According to r²SCAN, HfTiO$_4$ in Pmc2$_1$, orthorhombic has an atomic volume of 18.4 A^3/atom.
According to r²SCAN, KCoP$_2$O$_7$ in P$\bar{1}$, triclinic has a magnetic moment per atom of 0.00 μB per atom.
At the r²SCAN level, RuCuAg in I4mm shows a D(E) averaged from about 0.2 eV below to about 0.2 eV above E$_F$ of 0.848 states/eV per atom and a mean Fermi velocity ⟨v$_F$⟩ of 4.095 10⁵ m/s.
According to MACE-MPA-0 (machine-learned potential), Ag$_2$CoSn in Fm$\bar{3}$m, cubic has a ΔE$_f$ of 0.34 eV atom⁻¹.
At the MACE-MPA-0 (machine-learned potential) level, Sn$_3$GeO$_8$ in R$\bar{3}$, rhombohedral shows a ΔE$_f$ of -1.68 eV atom⁻¹.
According to rSCAN, NaCl-type GaAs has a D(E) averaged from about 0.2 eV below to about 0.2 eV above E$_F$ of 0.532 states/eV per atom and a mean Fermi velocity ⟨v$_F$⟩ of 9.339 10⁵ m/s.
According to rev-vdW-DF2, HfSi3O8 in P2/m has a hole eff. mass (directional harmonic avg.) of 1.616 m₀.
At the GGA-PBEsol level, NiPd in R-3m (on the lattice of NiFe) shows a D(E) averaged from about 0.2 eV below to about 0.2 eV above E$_F$ of 1.383 states/eV per atom, a mean Fermi velocity ⟨v$_F$⟩ of 3.494 10⁵ m/s, a degree of spin polarisation around E$_F$ of -67.82 % and a maximum atom-resolved spin moment of 0.754 Bohr magnetons.
According to PET-OMat-S (machine-learned potential), ZnSnBr6 in R-3 has an elastic constant C$_{44}$ of 12.31 GPa.
According to PET-OMat-S (machine-learned potential), Cs2Mg3N2S in P6/mmm has a bulk modulus B of 24 GPa.
At the rigid-ion Morse (force field) level, normal spinel Mg2SnO4 in Fd-3m shows a polycrystalline shear modulus in the Voigt-Reuss-Hill approximation of 49.04 GPa, a Hill-averaged Young's modulus of 132.5 GPa, a relative energy vs. the Imma polymorph of 85.44 meV per atom, a Poisson's ratio ν$_H$ in the Hill approximation of 0.351, a longitudinal acoustic velocity (polycrystalline average) of 6.723 km/s and a transverse sound velocity v$_t$ of the polycrystalline aggregate of 3.220 km/s. Experimentally, Mg2SnO4 (Fd-3m) has a longitudinal speed of sound of 6.83 km/s (spinel, polycrystal) and a transverse speed of sound of 3.91 km/s (spinel, polycrystal).
According to PET-OMat-S (machine-learned potential), CaTl$_2$Si$_2$ in P4mm, tetragonal has an atomic volume of 30.4 A^3/atom.
According to GGA-PBE, Pb$_2$TiSnO$_6$ in Pmm2, orthorhombic (+1.5% biaxial strain parallel to (100)) has an energy difference ΔE with respect to the unstrained lattice of 2.556 meV per atom and an avg. in-plane stress (+ = tension) of 2.114 GPa.
At the GGA-PBE level, K$_3$RbSeTe$_4$ in Imm2, orthorhombic (-1.5% biaxial strain parallel to (001)) (remark: doubtful) shows a largest Rb–ligand distance in the first coordination shell of 3.779 Å.
At the HSE06@PBE level, Rb$_2$TaNbO$_6$ in Pmm2, orthorhombic (20 GPa) shows a calculated bandgap energy of 3.71 eV.
At the GGA-PBE level, SnCoH$_3$ in Cmcm, orthorhombic shows a mass per unit volume of 5.412 g/cc, an average nearest-neighbor distance ⟨d$_{NN}$⟩ of 1.477 Å, a length of lattice vector a of 3.281 Å, a unit-cell parameter b of 14.13 Å, a c-axis length of 4.783 Å and an average of the 9 shortest interatomic distances from the Sn site of 2.638 Å.
At the r²SCAN level, Ru$_2$PtAg in P3m1, trigonal (-1.5% biaxial strain parallel to (0001)) shows a (0001) out-of-plane strain of 1.149 %.
At the PBE0@PBE level, Ge$_3$N$_4$ in I$\bar{4}$3d, cubic shows a calculated bandgap energy of 4.05 eV.
At the GFN1-xTB (tight binding) level, Ge3Si in Cm (+2.25% shear strain between [001] and [010]) shows an energy difference ΔE with respect to the unstrained lattice of 1.664 meV per atom and a shear component of the stress tensor of 0.996 GPa.
At the r²SCAN level, CaMgSi in Pnma, orthorhombic (+2.4% strain applied along the [001] axis) (remark: doubtful: the gap is so narrow that the bands may be crossed or inverted) shows a calculated direct band gap of 0.298 eV. In experiments on unstrained CaMgSi (Pnma), the band gap is 0.26 eV (photoemission).
According to r²SCAN, Rb$_2$InCuCl$_6$ in Fm$\bar{3}$m, cubic has an atomic volume of 25.7 A^3/atom.
According to r²SCAN, YCl$_3$ in P6$_3$/m, hexagonal (uniaxial strain ∥ [0001]: -2.4%, transverse dimensions constant) has an energy difference ΔE with respect to the unstrained lattice of 4.492 meV per atom and an axial stress under uniaxial loading (tensile positive) of -2.296 GPa.
According to r²SCAN, GaAlSb$_2$ in R3m, rhombohedral (remark: without LO-TO splitting) has an ω$_{max}$(Γ) of 320 cm⁻¹.
At the PBE+U level, CrAl$_3$O$_6$ in R3, rhombohedral shows a ΔE$_f$ of -3.15 eV atom⁻¹.